Calculated properties

Calculations on MoW2S3Se3 in Cm, No. 8 ((001) plane strained biaxially by -0.8%) with GFN1-xTB (tight binding) yield a volume per atom of 17.7 Å3/atom. Calculations on SrTiO3 in R3m with DFT-PBE yield an ε_s of 119.1. When SrTiO3 (Pm-3m) is measured, the static permittivity is 300 (microwave). With PET-OMat-S (machine-learned potential), we obtain for AlRuLa2O6 in P4/mmm, No. 123 (remark: without LO-TO splitting) an ω_max(Γ) of 723 cm⁻¹. Calculations on L1₀-ordered AgAu (-1.5% uniaxial strain parallel to [100]) with PBE+D3(BJ) (remark: without LO-TO splitting) yield an ω_max(Γ) of 170 cm⁻¹. Calculations on FeNiSi2 in P21 (+1% uniaxial strain along [100]) with DFT-PBE yield an elastic strain energy of 0.890 meV atom⁻¹ and a uniaxial stress (tension positive) of 2.631 GPa. With DFT-r2SCAN, we obtain for GaAuMg in P-62m, No. 189 ((11-20) plane strained biaxially by +2%) a lattice constant a of 7.442 Å, a cell length c of 3.453 Å, a density of 8.908 g/cm^3, a mean NN distance of 2.711 Å, a shortest Mg–X distance (X in the first shell) of 2.788 Å and a first-shell Mg bond distance (max.) of 3.453 Å. Experiment gives unstrained GaAuMg (P-62m) a = 7.368, c = 3.374 Å (296 K, diffraction). Calculations on RuHfN2 in P-3m1, No. 164 with AM05 yield a N(E_F) of 0.772 states/eV per atom and a Fermi-surface average of v_F of 2.091 10⁵ m/s. Calculations on tungsten phosphide in P6_3/mmc, No. 194 (at 10 GPa) with WC (remark: doubtful: it includes the strain energy of another functional's geometry) yield a H − H(WC-type) of 65.25 meV atom⁻¹. Calculations on PtRhRu2 in P3m1, No. 156 (-1.2% uniaxial strain parallel to [1-100]) with SevenNet-0 (machine-learned potential) yield an elastic strain energy of 0.998 meV atom⁻¹ and a uniaxial stress (tension positive) of -1.781 GPa. With PBE+D3(BJ), we obtain for 3R-MoS2 in R3m (+2% uniaxial strain along [0001]) an average Poisson strain of -0.092 %. With MEAM (force field), we obtain for Ni3Pt in Pmmm, No. 47 (+2.4% strain along the [010] axis, no transverse cell relaxation) an elastic strain energy of 5.227 meV atom⁻¹ and a uniaxial stress (tension positive) of 5.710 GPa. With PET-OMAD-S (machine-learned potential), we obtain for InNa2Cl3 in P-3m1, No. 164 a volume per atom of 24.7 Å3/atom. Calculations on spinel ZnGa2O4 in Fd-3m with SevenNet-l3i5 (machine-learned potential) yield a VRH shear modulus G of 71.10 GPa, a Hill-averaged Young's modulus of 187.0 GPa, a C11 of 227.0 GPa, a C12 of 139.5 GPa, a C44 of 98.48 GPa and a ν_H of 0.315. In experiments on ZnGa2O4 (Fd-3m), the Young's modulus is 227 GPa (polycrystal). Calculations on Ta2TiVO8 in Imm2 with revTPSS yield a magnetic moment of 0.25 Bohr magnetons per atom. Calculations on Sn2GeSi3N8 in Pm, No. 6 (-2.4% uniaxial strain parallel to [001]) with HSE06@PBE yield a calculated direct gap E_g,dir of 3.127 eV. Calculations on Sc2InGaO6 in P-3m1 (-0.8% biaxial strain in the (0001) plane) with rev-vdW-DF2 yield a harmonic mean of the directional hole effective masses of 0.742 m_0. With DFT-PBEsol, we obtain for Cr2BiAuO6 in Pmm2, No. 25 a volume per atom of 12.1 Å3/atom. With PBE+U, we obtain for Cr2Cu3LiF12 in Cmmm, No. 65 a lattice constant a of 6.594 Å, a b-axis length of 7.239 Å and a cell length c of 9.280 Å. Calculations on W5S6Se4 in Cm, No. 8 ((001) plane strained biaxially by -0.8%) with DFT (LDA) yield a calculated direct gap E_g,dir of 1.383 eV. Calculations on InSbNAs in P3m1, No. 156 (in the InGaNAs lattice) with DFT (LDA) (remark: doubtful) yield a Fermi-surface average of v_F of 6.065 10⁵ m/s. With DFT-PBE, we obtain for silver(III) oxide in Fdd2, No. 43 (-0.5% uniaxial strain parallel to [001]) (remark: doubtful: the result may have an error that comes from the set-up or the analysis) a m_e* of 0.87 m_0. With DFT-PBE, we obtain for Zr2LaKO6 in Pmma, No. 51 ((001) plane strained biaxially by -0.75%) a lattice constant a of 5.796 Å, a b-axis length of 8.274 Å, a cell length c of 5.869 Å, a density of 5.385 g/cm^3, a mean NN distance of 2.184 Å and a shortest O–X distance (X in the first shell) of 2.057 Å. Calculations on Ti2HgN2 in P4mm with DFT-PBEsol (remark: doubtful: it relaxed to a cell whose proportions differ from the given one's by over 8%) yield a density of states within about 0.2 eV of the Fermi energy of 0.418 states/eV per atom. Calculations on Ni9Mo2Ti in R3m, No. 160 with EAM (force field) (remark: without LO-TO splitting) yield an ω_max(Γ) of 347 cm⁻¹.